According to r2SCAN, Ba₂ScCrN₄ [P-1] has a decomposition energy ΔEd (compound minus competing phases) of 116 meV per atom and a cohesive energy of 5.06 eV atom⁻¹.
According to r2SCAN, Co2MnO5(OH) [P1] has a D_calc of 4.66 g/cm³, a decomposition energy ΔEd (compound minus competing phases) of 62 meV per atom and a cohesive energy of 4.58 eV atom⁻¹.
According to r2SCAN, Ni₂NbSn [Fm-3m] has a magnetic moment of 0.00 μB per atom.
At the r2SCAN+U level, AlVO2(BO3) [P-1] (remark: the magnetic order is undecided) shows a magnetic moment of 0.12 μB per atom.
According to r2SCAN, Ta₅WAs₃ [Pnnm] has a volume per atom of 16.7 Å3/atom.
According to r2SCAN+rVV10, the (0001) surface of NiHf2Te2 [P-3m1] (no spin) has a work function φ of 5.10 eV.
Experimentally, CoTe2 (Pnnm) has a formation enthalpy of -19.5 kcal/mol (measured at 603-723 K, corrected to 298 K with estimated heat capacity change, emf cell). At the r2SCAN+rVV10 level, CoTe₂ (cobalt ditelluride) [Pa-3] shows a formation energy from the elements of -0.18 eV atom⁻¹.
According to r2SCAN+U, Cu₅O₄ [C2/m] has a site magnetic moment (max.) of 0.63 μB, a saturation magnetization of 0.00 T and an energy of the lowest non-ferromagnetic order relative to the ferromagnetic state of -48 meV per magnetic atom.
At the r2SCAN level, Ga₂Ge [P2/c] shows a magnetic moment of 0.00 μB per atom.
At the r2SCAN+rVV10 level, GaSe (gallium selenide) [P-6m2] shows an energy liberated on incorporation of O₂ of 6.38 eV per molecule and a first-step O₂ uptake by mass of 5.4 %.
According to r2SCAN, Nd2Tb4O8(O2) [C2/m] has a formation energy from the elements of -3.52 eV atom⁻¹.
In experiments on VO2 (low-temperature phase, P21/c), the highest zone-centre phonon is 710 cm⁻¹ (infrared-active, E perpendicular to a_m, infrared spectroscopy). According to harmonic phonons (r2SCAN+U, with PBEsol+U's Born charges), VO₂ (vanadium dioxide) [Pmn2₁] has a lowest ω_opt(Γ) (r2SCAN+U, < 0 if imaginary) of 155 cm^-1, an ω_max(Γ) (r2SCAN+U, no LO-TO splitting) of 814 cm^-1, a lowest phonon frequency at cell-doubling wave vectors (r2SCAN+U, negative if imaginary) of 81 cm^-1, a largest imaginary phonon frequency (r2SCAN+U, reported as negative, 0 if none) of 0 cm^-1, a maximum phonon frequency ω_max calculated with r²SCAN+U of 838 cm^-1 and a r²SCAN+U mean phonon frequency ⟨ω⟩ of 385 cm^-1.
At the r2SCAN level, SrNi₅P₃ [Cmcm] shows a volume per atom of 13.4 Å3/atom.
According to r2SCAN, FeNi₃(20-21) [P6₃/mmc] has a γ_surf of 2.43 J/m².
At the PBEsol+DMFT at 600 K, paramagnetic level, CrTiNb₈O₇ [P4/mmm] (double counting: following, bands: pbesol, kelvin: 600) shows a gap in the paramagnetic DMFT spectral function of 0.0 eV, a long-time μ_loc (DMFT) of 2.06 μB and an equal-time local moment from DMFT of 2.84 μB.
At the r2SCAN level, Zr₂Zn [I4/mmm] shows a magnetic moment of 0.00 μB per atom.
According to r2SCAN, Sr3Y2Si3 [R-3m] has a volume per atom of 36.4 Å3/atom.
According to r2SCAN, LiScVO₄ [Cmcm] has a formation energy from the elements of -2.96 eV atom⁻¹.
At the r2SCAN+U level, NiGeRuO5 [P-1] shows a formation energy from the elements of -1.50 eV atom⁻¹.
According to r2SCAN, ZrRuO₄ [Cmmm] has a formation energy from the elements of -2.35 eV atom⁻¹.
At the r2SCAN+DMFT at 600 K with a fixed double counting, paramagnetic level, CrMn₂Co₃B₃ [Pmma] (double counting: fixed, bands: r2scan, kelvin: 600) shows a gap in the paramagnetic DMFT spectral function of 0.0 eV and an equal-time local moment from DMFT of 2.51 μB.
According to r2SCAN+rVV10, NiAlSb [F-43m] has a volume per atom of 17.1 Å3/atom.
At the r2SCAN+rVV10 level, Ir₃BSb [C2] shows a volume per atom of 14.7 Å3/atom.
At the r2SCAN level, Mn3Fe4 [I4/mmm] shows a formation energy from the elements of 0.06 eV atom⁻¹.
As measured, NaBrO3 (P213) has a formation enthalpy of -334.1 kJ/mol (298.15 K, National Bureau of Standards evaluation of thermochemical measurements). At the r2SCAN level, NaBrO₃ (sodium bromate) [R3c] shows a formation energy from the elements of -0.59 eV atom⁻¹.
According to r2SCAN, Be₄Ge₅Sb₆Te [F-43m] has a volume per atom of 24.7 Å3/atom.
According to r2SCAN, YMn₂Cm₂O₄NCl₂ [P-4m2] has a shear elastic modulus of 33 GPa and a Young's modulus E of 85 GPa.
At the r2SCAN+rVV10 level, Mo2S5 [P1] shows a volume per atom of 19.3 Å3/atom.
At the r2SCAN level, Ta2MoO8 [Cm] shows a volume per atom of 13.8 Å3/atom.
According to r2SCAN+rVV10, under hydrostatic pressure, half-Heusler LiMgBi has a hydrostatic bulk modulus of 36 GPa.
According to r2SCAN, Ta13Ir12Cu2 [I4/mmm] has a D_calc of 18.87 g/cm³, a cohesive energy of 7.85 eV atom⁻¹ and a density of states at the Fermi level of 0.70 per eV per atom.
At the HSE06 level, BiNbReO₆ [P2₁] shows a site magnetic moment (max.) of 1.37 μB, a saturation magnetization of 0.00 T and an energy of the lowest non-ferromagnetic order relative to the ferromagnetic state of -46 meV per magnetic atom.